DFT results

Crystal & Space group & Case & Functional & Remark & Result & measured \\
\hline
zinc-blende ZnO & - & uniaxial strain ε = -0.8% along [110] & CHGNet 0.3.0 (machine-learned potential) & - & lowest zone-center optical phonon frequency (negative if imaginary) 331.1 cm-1 & - \\
TiCoPtGa & I-4m2 & - & BLYP & - & lowest zone-center optical phonon frequency (negative if imaginary) 76.20 cm-1 & - \\
NbOsP & F-43m & - & PET-OMat-S (machine-learned potential) & - & lowest zone-center optical phonon frequency (negative if imaginary) 228.9 cm-1 & - \\
InAu2Sb & R-3m & uniaxial strain ε = +2.4% along [1-100] & PET-OMat-S (machine-learned potential) & - & lowest zone-center optical phonon frequency (negative if imaginary) 69.83 cm-1 & - \\
stannite Cu2ZnGeSe4 & - & (001) plane strained biaxially by +2%, remaining dimensions unchanged & DFT-PBEsol & - & lowest zone-center optical phonon frequency (negative if imaginary) 63.27 cm-1 & - \\
MgAlIn2 & I-4m2 & (001) biaxial strain, ε = +1.5% & MACE-MPA-0 (machine-learned potential) & - & lowest zone-center optical phonon frequency (negative if imaginary) 77.31 cm-1 & - \\
ordered Ga0.8In0.2As & I-4m2 & - & DFT-PBEsol & - & lowest zone-center optical phonon frequency (negative if imaginary) 47.77 cm-1 & - \\
RuO2 & Pa-3 & - & GFN1-xTB (tight binding) & - & lowest zone-center optical phonon frequency (negative if imaginary) 151.9 cm-1 & - \\
Rb2InGaS4 & P2/m & - & optPBE-vdW & - & lowest zone-center optical phonon frequency (negative if imaginary) 50.65 cm-1 & - \\
Y2ZnGa3Al4 & P-4m2 & - & PET-OMAD-S (machine-learned potential) & - & lowest zone-center optical phonon frequency (negative if imaginary) -30.71 cm-1 & - \\
Na2CdCl2Br2 & I4/mmm & - & PET-OMat-S+D3(BJ) (machine-learned potential) & - & lowest zone-center optical phonon frequency (negative if imaginary) -74.52 cm-1 & - \\
ScZr2MgN & P4/mmm & (001) biaxial strain, ε = +1.6% & DFT-PBEsol & - & lowest zone-center optical phonon frequency (negative if imaginary) 177.5 cm-1 & - \\
ThNBr & P4/nmm & (001) plane strained biaxially by -1.5%, remaining dimensions unchanged & DFT-PBEsol & doubtful: it relaxed to a cell whose proportions differ from the given one's by over 8% & lowest zone-center optical phonon frequency (negative if imaginary) 88.15 cm-1 & - \\
Si3CSn2 & Imm2 & - & PET-OMAD-S (machine-learned potential) & - & lowest zone-center optical phonon frequency (negative if imaginary) 53.90 cm-1 & - \\
PdPtGe & P4/nmm & - & SevenNet-0 (machine-learned potential) & - & lowest zone-center optical phonon frequency (negative if imaginary) 26.64 cm-1 & - \\
L10 NbIr & - & uniaxial strain ε = -1% along [100] & DFT (LDA) & - & lowest zone-center optical phonon frequency (negative if imaginary) 152.1 cm-1 & - \\
LiIO3 & P63 & - & PET-OMAD-S+D3(BJ) (machine-learned potential) & - & lowest zone-center optical phonon frequency (negative if imaginary) 144.4 cm-1; direction-averaged lattice contribution to the thermal conductivity at 300 K 3.542 W m⁻¹ K⁻¹; lattice thermal conductivity perpendicular to the c axis at 300 K 3.167 W m⁻¹ K⁻¹; lattice thermal conductivity parallel to c (300 K) 4.293 W m⁻¹ K⁻¹; κ_l,avg (300 K, no isotope scattering) 3.548 W m⁻¹ K⁻¹ & thermal conductivity 1.27 W/(m K) (in the basal plane, 298 K), thermal conductivity 1.27 W/(m K) (α, single crystal, in the basal plane), thermal conductivity 0.65 W/(m K) (α, single crystal, along c) \\
TaVSe5 & P-1 & - & DFT-PBEsol & - & lowest zone-center optical phonon frequency (negative if imaginary) 61.04 cm-1 & - \\
PbCaF4 & I4_1/amd & - & DFT-r2SCAN & - & lowest zone-center optical phonon frequency (negative if imaginary) 82.84 cm-1 & - \\
Al6P3As2Sb & P3m1 & - & DFT-r2SCAN & - & lowest zone-center optical phonon frequency (negative if imaginary) 45.31 cm-1; direction-averaged lattice contribution to the thermal conductivity at 300 K 33.84 W m⁻¹ K⁻¹; lattice thermal conductivity perpendicular to the c axis at 300 K 43.30 W m⁻¹ K⁻¹; κ_l,avg (300 K, no isotope scattering) 34.05 W m⁻¹ K⁻¹ & - \\
TaMoN2 & Pmn2_1 & - & PET-MAD-S 1.6 (machine-learned potential) & - & lowest zone-center optical phonon frequency (negative if imaginary) 95.42 cm-1 & - \\
CsLaTe2 & P6_3/mmc & - & PET-MAD-S 1.6 (machine-learned potential) & - & lowest zone-center optical phonon frequency (negative if imaginary) 26.41 cm-1; direction-averaged lattice contribution to the thermal conductivity at 300 K 1.421 W m⁻¹ K⁻¹; lattice thermal conductivity perpendicular to the c axis at 300 K 1.596 W m⁻¹ K⁻¹; lattice thermal conductivity parallel to c (300 K) 1.071 W m⁻¹ K⁻¹; κ_l,avg (300 K, no isotope scattering) 1.427 W m⁻¹ K⁻¹ & - \\
Mg3BN3 & P4/mmm & +3% biaxial strain in the (001) plane & PET-OMat-S (machine-learned potential) & - & lowest zone-center optical phonon frequency (negative if imaginary) 151.1 cm-1 & - \\
ZrNiCuSi2 & I-4m2 & uniaxial strain ε = +1.2% along [100] & DFT-PBEsol & - & lowest zone-center optical phonon frequency (negative if imaginary) 160.1 cm-1 & - \\